| Compound | Space group | Functional | Remark | Total magnetic moment per atom [μB/atom] | experimental value |
|---|---|---|---|---|---|
| Ti3Ni20B6 | Fm-3m | DFT-r2SCAN | - | 0.0 | - |
| full-Heusler Co2FeSi | - | DFT-r2SCAN | - | 1.5 | saturation moment per atom = 1.49 μB (at 4.2 or 5 K) |
| RbGdO2 | R-3m | r2SCAN+rVV10 | - | 0.0 | - |
| GeS3Tl3 | C2/m, #12 | vdW-DF3-opt2 | - | 0.0 | - |
| alpha-AsLiO6U | - | r2SCAN+rVV10 | - | 0.0 | - |
| HoB4 | P4/mbm | DFT-r2SCAN | 4f moments left out | 0.0 | - |
| C3Hf2Hg2Zr2 | P-3m1, #164 | DFT-r2SCAN | - | 0.0 | - |
| Ir2LiSi | Fm-3m, #225 | BEEF-vdW | - | 0.0 | - |
| CsLaNbO7Ta | Pc, #7 | DFT-r2SCAN | - | 0.0 | - |
| Fe4CoGeAs3 | Cm | DFT-r2SCAN | the magnetic order is undecided | 1.3 | - |
| CLaN2O2Y | Pbam, #55 | r2SCAN+rVV10 | - | 0.0 | - |
| LiO3Re | Pccn, #56 | DFT-r2SCAN | - | 0.0 | - |
| N6Sn2Zr7 | P-3m1, #164 | DFT-r2SCAN | the magnetic order is undecided | 0.0 | - |
| NaVN2 | R32 | DFT-r2SCAN | - | 0.0 | - |
| kesterite Cu2S4SnZn | - | DFT-r2SCAN | - | 0.0 | - |
| Y2MnOs3 | P63/mmc | DFT-r2SCAN | - | 0.0 | - |
| CrGeTe3 | R-3, #148 | r2SCAN+rVV10 | - | 0.6 | saturation moment per atom = 0.6 μB (layered van der Waals honeycomb, single crystal, 2 K, isothermal magnetization) |
| GaO4Sb | P2/c, #13 | DFT-r2SCAN | - | 0.0 | - |
| Ca2UN3 | C2/m | DFT-r2SCAN | - | 0.0 | - |
| CuBi | Pmma | DFT-r2SCAN | - | 0.0 | - |
| Nb4Ni14PbSb2 | I4/mmm, #139 | DFT-r2SCAN | - | 0.0 | - |
| B4IrRu3 | P-6m2, #187 | DFT-r2SCAN | - | 0.0 | - |
| GeSe4Si | P-42m, #111 | r2SCAN+rVV10 | - | 0.0 | - |
| Ti2Ni7 | C2/m | DFT-r2SCAN | - | 0.0 | - |